Formula, Symmetry, System, Method, Result, lab value
spinel Cr₂HgSe₄, -, -, BLYP, V/N 24.6 Å3/atom, -
LiV3O8, P21/m, -, SCAN, V/N 11.1 Å3/atom, volume = 11.48 Å³/atom (diffraction)
As₂Br₃Cd₄, #205, -, MS2, V/N 28.4 Å3/atom, "volume = 27.95 Å³/atom (150 K, diffraction)"
CaI₂, #164, r2SCAN+rVV10 optimized structure, mTASK, calculated band gap 5.60 eV, band gap = 6.0 eV